At the DFT (r2SCAN) level, CoSb3 in Im-3 shows an isotropic modulus of rigidity of 65.8 GPa, an E_iso of 159 GPa, a stiffness matrix element C12 of 37.6 GPa, a stiffness matrix element C13 of 37.6 GPa, a stiffness matrix element C44 of 57.1 GPa and a stiffness matrix element C66 of 57.1 GPa. Experiment gives CoSb3 (Im-3) a shear modulus of 60 GPa (skutterudite, 298 K, 99% dense) and a Young's modulus of 148 GPa (ultrasound and nanoindentation).

At the HSEsol level, dicobalt silicate in Pnma, orthorhombic shows an isotropic modulus of rigidity of 69.3 GPa, an E_iso of 182 GPa, a ν (polycrystalline) of 0.310, a stiffness matrix element C11 of 215 GPa, a stiffness matrix element C12 of 108 GPa and a stiffness matrix element C13 of 112 GPa. Measurements on it find a shear modulus of 62 GPa (olivine, single crystal, 298 K, isotropic average) and a Poisson's ratio of 0.317 (300 K, isotropic, derived from measured elastic moduli).

According to hybrid DFT (HSE06), buetschliite (K2CaC2O6) has an isotropic modulus of rigidity of 23.3 GPa, an E_iso of 59.7 GPa, a ν (polycrystalline) of 0.281, a stiffness matrix element C11 of 117 GPa, a stiffness matrix element C12 of 35.2 GPa and a stiffness matrix element C13 of 24.4 GPa.

At the optB86b-vdW level, CaSnO3 in Pnma shows an isotropic modulus of rigidity of 80.6 GPa, an E_iso of 206 GPa, a ν (polycrystalline) of 0.275, a stiffness matrix element C11 of 281 GPa, a stiffness matrix element C12 of 94.2 GPa and a stiffness matrix element C13 of 112 GPa. Experimentally, it has a shear modulus of 89.3 GPa (powder, ultrasonic interferometry).

According to SCAN, scheelite-type barium tungsten oxide has an isotropic modulus of rigidity of 28.0 GPa, an E_iso of 73.3 GPa, a ν (polycrystalline) of 0.309, a stiffness matrix element C11 of 104 GPa, a stiffness matrix element C12 of 58.5 GPa and a stiffness matrix element C13 of 43.7 GPa.

At the DFT (PBEsol) level, hafnium tin carbide MAX phase shows an isotropic modulus of rigidity of 93.1 GPa, an E_iso of 231 GPa, a ν (polycrystalline) of 0.242, a stiffness matrix element C11 of 261 GPa, a stiffness matrix element C12 of 66.1 GPa and a stiffness matrix element C13 of 109 GPa. In the lab, it shows a Young's modulus of 237 GPa.

At the revPBE level, fcc metallic silver shows an isotropic modulus of rigidity of 24.6 GPa, an E_iso of 67.0 GPa, a ν (polycrystalline) of 0.359, a stiffness matrix element C11 of 96.9 GPa, a stiffness matrix element C12 of 70.0 GPa and a stiffness matrix element C13 of 70.0 GPa. Experiment gives it a shear modulus of 30.3 GPa (293 K, isotropic aggregate), a Young's modulus of 79 GPa (fcc), a Poisson's ratio of 0.367 (isotropic), a C11 of 120 GPa (fcc, single crystal, 298 K) and a C12 of 93.4 GPa (A1, single crystal, 298 K, adiabatic).

According to r²SCANh, Bi2PbS4 in Pnma, orthorhombic (remark: it relaxed far from the starting structure) has an isotropic modulus of rigidity of 19.8 GPa, an E_iso of 49.0 GPa, a ν (polycrystalline) of 0.235, a stiffness matrix element C11 of 37.8 GPa, a stiffness matrix element C12 of 18.5 GPa and a stiffness matrix element C13 of 1.6 GPa.

According to DFT (PBE), C49 zirconium disilicide has an isotropic modulus of rigidity of 95.2 GPa, an E_iso of 228 GPa, a ν (polycrystalline) of 0.198, a stiffness matrix element C11 of 235 GPa, a stiffness matrix element C12 of 76.5 GPa and a stiffness matrix element C13 of 87.5 GPa. Measurements on it find a Young's modulus of 234.8 GPa (ceramic, 293 K, hot pressed, grain size 20-30 um) and a Poisson's ratio of 0.22.

At the DFT (PBEsol) level, AuIn2 in Fm-3m shows an isotropic modulus of rigidity of 21.6 GPa, an E_iso of 58.6 GPa, a ν (polycrystalline) of 0.356, a stiffness matrix element C11 of 92.8 GPa, a stiffness matrix element C12 of 55.7 GPa and a stiffness matrix element C13 of 55.7 GPa.

At the rVV10 level, zinc-blende GaSb in F-43m shows an isotropic modulus of rigidity of 27.1 GPa, an E_iso of 67.4 GPa, a ν (polycrystalline) of 0.242, a stiffness matrix element C11 of 68.6 GPa, a stiffness matrix element C12 of 31.0 GPa and a stiffness matrix element C13 of 31.0 GPa. Experiment gives GaSb (F-43m) a shear modulus of 34.2 GPa (isotropic average of measured elastic constants), a Young's modulus of 85 GPa (polycrystal, 298 K), a Poisson's ratio of 0.31 (zincblende), a C11 of 88.34 GPa (single crystal, 300 K) and a C12 of 41.2 GPa (302 K, ultrasonic pulse-echo).

According to hybrid DFT (HSE06), hexagonal close-packed rhenium has an isotropic modulus of rigidity of 193 GPa, an E_iso of 500 GPa, a ν (polycrystalline) of 0.294, a stiffness matrix element C11 of 708 GPa, a stiffness matrix element C12 of 281 GPa and a stiffness matrix element C13 of 228 GPa. Measurements on it find a shear modulus of 178 GPa (hexagonal), a Young's modulus of 465.82 GPa (polycrystal, 293 K, sintered, annealed), a Poisson's ratio of 0.3, a C11 of 618.2 GPa (hexagonal, single crystal, 298 K), a C12 of 277 GPa (hexagonal, single crystal, 293 K, ultrasonic) and a C13 of 206 GPa (single crystal, 298 K).

At the vdW-DF3-opt2 level, NiSO4·H2O in C2/c shows an isotropic modulus of rigidity of 33.4 GPa, an E_iso of 86.7 GPa, a ν (polycrystalline) of 0.299, a stiffness matrix element C11 of 177 GPa, a stiffness matrix element C12 of 73.1 GPa and a stiffness matrix element C13 of 44.3 GPa.

According to LAK, rutile tin(IV) oxide in P42/mnm, tetragonal has an isotropic modulus of rigidity of 99.3 GPa, an E_iso of 256 GPa, a ν (polycrystalline) of 0.288, a stiffness matrix element C11 of 262 GPa, a stiffness matrix element C12 of 164 GPa and a stiffness matrix element C13 of 141 GPa. Measurements on SnO2 (P42/mnm) find a shear modulus of 101.8 GPa (single crystal, average of measured elastic constants), a Young's modulus of 263 GPa (298 K), a Poisson's ratio of 0.291 (polycrystal, 293 K), a C11 of 261.7 GPa (cassiterite (rutile structure), 298 K), a C12 of 177.2 GPa (cassiterite (rutile structure), 298 K) and a C13 of 155.5 GPa (cassiterite (rutile structure), 298 K).

At the rev-vdW-DF2 level, magnesium thioindate in Imma, orthorhombic shows an isotropic modulus of rigidity of 25.6 GPa, an E_iso of 68.2 GPa and a ν (polycrystalline) of 0.334.

At the vdW-DF3-opt2 level, Ba4Ru3O10 in Cmce shows an isotropic modulus of rigidity of 46.6 GPa, an E_iso of 122 GPa, a ν (polycrystalline) of 0.314, a stiffness matrix element C11 of 181 GPa, a stiffness matrix element C12 of 76.5 GPa and a stiffness matrix element C13 of 71.9 GPa.

According to rev-vdW-DF2, KTaO3 in Pm-3m has an isotropic modulus of rigidity of 127 GPa, an E_iso of 315 GPa, a ν (polycrystalline) of 0.235, a stiffness matrix element C11 of 441 GPa, a stiffness matrix element C12 of 76.3 GPa and a stiffness matrix element C13 of 76.3 GPa. In the lab, it shows a shear modulus of 124 GPa, a Young's modulus of 316 GPa, a Poisson's ratio of 0.27, a C11 of 393.6 GPa and a C12 of 102.7 GPa (cubic perovskite, single crystal, Brillouin scattering).

At the vdW-DF2 level, C15 Al2Ca shows an isotropic modulus of rigidity of 34.7 GPa, an E_iso of 84.6 GPa, a ν (polycrystalline) of 0.220, a stiffness matrix element C11 of 98.6 GPa, a stiffness matrix element C12 of 26.4 GPa and a stiffness matrix element C13 of 26.4 GPa. When it is measured, the Young's modulus is 85.5 GPa (nanoindentation) and the C11 is 97 GPa.

According to rVV10, manganese bismuth telluride in R-3m, rhombohedral has an isotropic modulus of rigidity of 17.8 GPa, an E_iso of 45.6 GPa, a ν (polycrystalline) of 0.284, a stiffness matrix element C11 of 63.4 GPa, a stiffness matrix element C12 of 24.9 GPa and a stiffness matrix element C13 of 25.0 GPa.

At the revTPSS level, orthorhombic perovskite scandium orthoaluminate shows an isotropic modulus of rigidity of 126 GPa, an E_iso of 316 GPa, a ν (polycrystalline) of 0.258, a stiffness matrix element C11 of 436 GPa, a stiffness matrix element C12 of 152 GPa and a stiffness matrix element C13 of 136 GPa. Measurements on it find a shear modulus of 140 GPa (perovskite, isotropic aggregate value).

At the r²SCAN+rVV10 level, pyrite-type nickel disulphide in Pa-3, cubic shows an isotropic modulus of rigidity of 72.9 GPa, an E_iso of 175 GPa, a ν (polycrystalline) of 0.203, a stiffness matrix element C11 of 201 GPa, a stiffness matrix element C12 of 47.4 GPa and a stiffness matrix element C13 of 47.4 GPa.

According to revPBE+D3, cubic boron nitride has an isotropic modulus of rigidity of 395 GPa, an E_iso of 882 GPa, a ν (polycrystalline) of 0.115, a stiffness matrix element C11 of 795 GPa, a stiffness matrix element C12 of 175 GPa and a stiffness matrix element C13 of 175 GPa. In experiments on it, the shear modulus is 405 GPa (cubic, polycrystal, 298 K, binderless sintered, grain size 2-12 um), the Young's modulus is 850 GPa (cubic, polycrystal, bulk, 100 nm indent depth, nanoindentation), the Poisson's ratio is 0.121 (cubic, 298 K, isotropic aggregate average from single-crystal elastic constants), the C11 is 820 GPa (cubic, 298 K) and the C12 is 190 GPa (cubic (c-BN)).

According to BEEF-vdW, YAl2 in Fd-3m has an isotropic modulus of rigidity of 63.4 GPa, an E_iso of 152 GPa, a ν (polycrystalline) of 0.196, a stiffness matrix element C11 of 179 GPa, a stiffness matrix element C12 of 35.2 GPa and a stiffness matrix element C13 of 35.2 GPa. Measurements on it find a C11 of 171 GPa.

According to vdW-DF-cx, NaCl-type strontium monoselenide has an isotropic modulus of rigidity of 29.4 GPa, an E_iso of 72.4 GPa, a ν (polycrystalline) of 0.231, a stiffness matrix element C11 of 109 GPa, a stiffness matrix element C12 of 13.1 GPa and a stiffness matrix element C13 of 13.1 GPa.